Calculated properties

1. SiV₇ (100) [I4/mmm], 4.2 Å film: PBEsol calculated band gap 0.0 eV
2. Co₃FeNi₂ (100) [C2/m], 10.4 Å film: PBEsol calculated band gap 0.0 eV
3. BaHOCl [Pnma], (010) surface, 4.8 Å film: TASK (remark: doubtful: the result may have an error that comes from the set-up or the analysis) calculated band gap 6.2 eV
4. FrInO₂ [I-42d]: HISS calculated band gap 3.9 eV
5. Bi₂Br₃ILa₂O₄ [I4mm]: evGW0@r2SCAN calculated band gap 3.4 eV
6. CrHf₂N₃ (001) [Immm], 9.2 Å film: HSE06 calculated band gap 0.0 eV
7. CoFe₃Mn₆Ni₂ [Cm]: HSE06 calculated band gap 0.0 eV
8. CaNNiP (100) [P4/nmm], 9.0 Å film: HSEsol calculated band gap 0.0 eV
9. CrMo₂N₄V (11-20) [P-6m2], 6.9 Å film: HSE06 calculated band gap 0.0 eV
10. Li2CdGeS4 [Pmn21]: r2SCAN calculated band gap 2.8 eV [experimental value: band gap 3.15 eV]
11. Be₆Hg₂MgTe₁₂Zn₃ [Cm]: HSE06 calculated band gap 1.6 eV
12. BBiS₄Sr (110) [C2/m], 11.2 Å film: HSE06 calculated band gap 2.9 eV
13. TiSiO4 [P-421m]: HSE06 calculated band gap 3.4 eV
14. CuPd₂Zr (001) [Pmmn], 9.7 Å film: HSE06 calculated band gap 0.0 eV
15. GaIrY [Pnma]: HSE06 calculated band gap 0.0 eV
16. AgLa₂Mg₄Pt (010) [Amm2], 6.6 Å film: HISS calculated band gap 0.0 eV